Computed values

Experiment gives unstrained NiSi2 (Fm-3m) a volume of 13.17 Å³/atom (diffraction). Calculations on NiSi2 (Fm-3m) (-1.5% biaxial strain in the (110) plane) with r²SCAN+rVV10 yield a volume of 12.7 Å³/atom.
With HSE12s+SOC, we obtain for intermetallic HfIrPdIn (No. 216) a volume of 17.2 Å³/atom.
With PET-MAD-S 1.6+D3(BJ) (machine-learned potential), we obtain for HfRuI6 (P-31m) (-1.5% biaxial strain in the (0001) plane) an energy relative to the unstrained cell of 1.694 meV/atom and a mean in-plane stress, positive in tension of -0.551 GPa.
Calculations on the strontium osmium oxide SrOs2O6 (No. 162) (+1.5% biaxial strain in the (0001) plane) with r²SCAN yield a lowest optical phonon at the zone centre (negative if imaginary) of 101.8 cm⁻¹.
Calculations on 3R-NbSe2 (R3m) (-0.5% biaxial strain in the (0001) plane) with r²SCAN+D3(BJ) yield a lowest optical phonon at the zone centre (negative if imaginary) of 135.4 cm⁻¹.
Calculations on TaAs2 (P6222) with GGA-PBEsol yield a formation energy of -0.18 eV/atom.
Calculations on Al3NP2 (No. 115) (-1.5% uniaxial strain along [001]) with r²SCANh yield a calculated smallest direct gap of 1.368 eV, an energy relative to the unstrained cell of 1.079 meV/atom and a uniaxial stress, positive in tension of -1.341 GPa.
With r²SCAN, we obtain for NbTi3C2N2 (No. 139) (on the lattice of HfTi3C2N2) a resistivity from phonons at 300 K (in the basal plane) of 27.41 μΩ cm, a resistivity from phonons at 300 K (along c) of 41.15 μΩ cm, an electron-phonon coupling constant λ of 0.808 and an electrons' mean free path at 300 K of 3.317 nm.
Calculations on the zirconium titanium sulfide Zr3TiS8 (No. 166) with LDA (VWN) yield a calculated smallest direct gap of 0.428 eV.
Calculations on CsKRb2Mg4Bi4 (No. 107) (on the lattice of CsKRb2Mg4Sb4) with r²SCAN yield a lowest optical phonon at the zone centre (negative if imaginary) of 51.75 cm⁻¹.
Calculations on intermetallic SrMg3Pd2 (No. 191) with r²SCAN yield a resistivity times mean free path, ρλ (along c) of 9.116 10⁻¹⁶ Ω m².
With HSE, we obtain for the cesium zinc hydride Cs2ZnH4 (No. 139) a calculated smallest direct gap of 2.822 eV.
Calculations on Sb3Al2P3As2 (Imm2) with BLYP yield a volume of 28.6 Å³/atom.
Calculations on Ru2GeZn (No. 123) with SCAN+rVV10 yield a volume of 13.2 Å³/atom.
Calculations on CsCl-type AuMg with DFT-LDA yield a density of states within about 0.2 eV of the Fermi level of 0.283 states/eV per atom and a mean Fermi velocity of 13.41 10⁵ m/s.
With r²SCAN, we obtain for LiInSSe (No. 24) a formation energy of -1.10 eV/atom.
Calculations on Al5P2AsSb2 (No. 160) (-3% biaxial strain in the (0001) plane) with GGA-PBEsol yield a lowest optical phonon at the zone centre (negative if imaginary) of 36.00 cm⁻¹.
Calculations on the potassium sodium bismuth oxide KNa2BiO4 (No. 121) with GGA-PBEsol yield a bulk modulus of 35 GPa.
Calculations on Si4CGe3 (Amm2) with r²SCAN yield a volume of 18.4 Å³/atom.
With r²SCAN, we obtain for SiGe (No. 156) (+3% biaxial strain in the (0001) plane) a strain normal to the (0001) plane of -0.843 %.
Calculations on intermetallic MnNi (No. 51) (on the lattice of MnPt) with PBEsol+DMFT yield a largest lasting moment of a d shell in the paramagnet of 3.851 μB and a largest instantaneous moment of a d shell of 3.947 μB.
Calculations on Ca2STe (No. 160) with HSE yield a calculated smallest direct gap of 2.993 eV.
Calculations on intermetallic ZrCu2Ni2Ga (No. 44) (+1% biaxial strain in the (001) plane) with r²SCAN yield a lowest optical phonon at the zone centre (negative if imaginary) of 69.07 cm⁻¹.
Calculations on the rubidium sodium lithium phosphide RbNaLiP (No. 160) with PET-OMat-S (machine-learned potential) yield a lowest optical phonon at the zone centre (negative if imaginary) of 66.67 cm⁻¹.